First-principles data

Formula	Space group	System	Method	Remark	Result	expt.
CsRb₂Fe₂F₉	P6₃/mmc, #194	-	DFT (r2SCAN)	-	magnetic moment 0.7 μB/atom	-
LaBiLu₂O₆	P3̄m1, #164	-	DFT (PBE)	doubtful	formation energy -3.0 eV/atom	-
Ga₃ScO₆	R3̄, #148	-	GFN1-xTB (tight binding)	-	volume 10 Å³/atom	-
hexagonal close-packed nickel	-	-	DFT (r2SCAN)	-	magnetic moment 0.7 μB/atom	Ni (Fm-3m): saturation moment per atom = 0.6 μB (bulk value)
SrScCu₁₀	P6/mmm, #191	-3% [0001] uniaxial strain	DFT (PBE)	-	mean transverse strain 0.994 %	-
ScAlO3	R-3c	at 5 GPa	DFT (PBEsol)	-	hole mass (harmonic mean over directions) 0.910 m_e	-
Ca₂Sc₂CAs₂	P6̄m2, #187	-	PET-MAD-S 1.6 (machine-learned potential)	without LO-TO splitting	highest zone-center phonon 398 cm-1	-
ordered GaSe₀.₅S₀.₅	P2₁/m, #11	-	PBE+D3(BJ)	-	density 4.673 g/cm³; mean distance to the nearest neighbour 2.422 Å; lattice constant a 4.909 Å; lattice constant b 3.725 Å; lattice constant c 9.897 Å; β of the conventional cell 100.4 °	-
elemental tin	P6₃/mmc, #194	-	WC	-	density of states within about 0.2 eV of the Fermi level 0.053 states/eV per atom	-
Ag₂PbSnS₄	C2/m, #12	-	DFT (r2SCAN)	-	volume 21 Å³/atom	-
WMoS2Se2	P-6m2	-	r2SCAN+D3(BJ)	-	formation energy -0.8 eV/atom	-
ZrSiTe	P4/nmm	-2% uniaxial strain along [110]	PET-OMAD-S+D3(BJ) (machine-learned potential)	-	volume 19 Å³/atom	unstrained ZrSiTe (P4/nmm): volume = 21.66 Å³/atom (295 K, diffraction)
Ge₂SbAlS₅	-	freestanding sheet, biaxial strain ε∥ = -0.8%	DFT (PBE)	doubtful	electron affinity 4.1 eV	-
SnGeSi₆O₁₆	C2, #5	-	DFT (PBEsol)	-	shortest distance from O to its first shell of neighbours 1.629 Å; longest distance from O to its first shell of neighbours 1.768 Å	-
Fe₂GaSb	P2₁, #4	-1.6% (001) biaxial strain	DFT (PBE)	-	lattice constant a 4.786 Å; lattice constant b 4.847 Å; lattice constant c 4.964 Å; density 8.745 g/cm³; mean distance to the nearest neighbour 2.491 Å; shortest distance from Sb to its first shell of neighbours 2.517 Å	-
magnesium silicon arsenide	P3m1, #156	-	SCAN	-	formation energy -0.2 eV/atom	-
Ti₂NbTaSi₄	Pmmm, #47	+1.6% (010) biaxial strain, out-of-plane dimension fixed	WC	-	density of states within about 0.2 eV of the Fermi level 0.560 states/eV per atom	-
Na₆SbBi	P6̄m2, #187	-1% [0001] uniaxial strain	revPBE	-	energy relative to the unstrained cell 0.440 meV/atom; uniaxial stress, positive in tension -0.404 GPa	-
W₂Cu	Fm3̄m, #225	-	EAM (force field)	-	shear modulus (Hill average) 42.47 GPa; Young's modulus (Hill average) 118.8 GPa; elastic constant C11 252.9 GPa; elastic constant C12 168.7 GPa; elastic constant C44 42.71 GPa; Poisson's ratio (Hill average) 0.399	-
K2TaNbO6	P4/mmm	-1% biaxial strain in the (001) plane	DFT (PBEsol)	-	lattice constant a 3.948 Å; lattice constant c 8.007 Å; density 5.962 g/cm³; mean distance to the nearest neighbour 2.143 Å; shortest distance from Nb to its first shell of neighbours 1.974 Å; longest distance from Nb to its first shell of neighbours 1.999 Å	-
Sr₂BiNbO₆	Pmm2, #25	under an applied pressure of 12 GPa	DFT (PBEsol)	-	theoretical smallest direct gap 0.745 eV	-
Ba₂ZrSnO₆	P4/mmm, #123	uniaxially strained by -3% along [001], zero transverse strain	DFT (PBEsol)	-	electron effective mass 0.33 m_e	-
ordered GaP₀.₈As₀.₂	I4̄m2, #119	-	PET-OMAD-S (machine-learned potential)	-	bulk modulus 75 GPa	-
SnF2	Fm-3m	-	DFT-LDA	-	density 5.565 g/cm³; mean distance to the nearest neighbour 2.476 Å; lattice constant a 5.719 Å; mean distance from the Sn site to its 8 nearest neighbours 2.476 Å	SnF2 (monoclinic, C2/c): density = 4.85 g/cm³
AuInSn	Amm2, #38	+1% [001] uniaxial strain	DFT (PBEsol)	-	volume 24 Å³/atom	-
wolfram	-	-	DFT (PBE)	-	lattice constant a 3.183 Å; density 18.94 g/cm³; mean distance to the nearest neighbour 2.756 Å; shortest distance from W to its first shell of neighbours 2.756 Å; longest distance from W to its first shell of neighbours 2.756 Å	a = 3.17 Å (bcc, 298 K), density = 19.3 g/cm³ (bcc, wire)
ordered NiGe₀.₄Si₀.₆	C2/m, #12	-	DFT (r2SCAN)	-	density of states within about 0.2 eV of the Fermi level 0.467 states/eV per atom	-
WRuIr2O8	Pmmm	-1.5% biaxial strain in the (001) plane	DFT (PBE)	-	longest distance from Ru to its first shell of neighbours 2.007 Å; strain normal to the (001) plane 0.835 %	-
SnSiO4	Cmmm	-	rev-vdW-DF2	-	hole mass (harmonic mean over directions) 1.555 m_e	-
indium monoantimonide	-	uniaxially strained by +2% along [110], zero transverse strain	DFT (PBE)	-	energy relative to the unstrained cell 2.874 meV/atom; uniaxial stress, positive in tension 1.259 GPa	-
hafnium(IV) carbide	P6₃/mmc, #194	initial structure: wurtzite	DFT (PBE)	-	volume 15 Å³/atom	-
AgNi3F7	Imma	-	PBE+U	-	lattice constant a 6.956 Å; lattice constant b 10.69 Å; lattice constant c 7.315 Å	-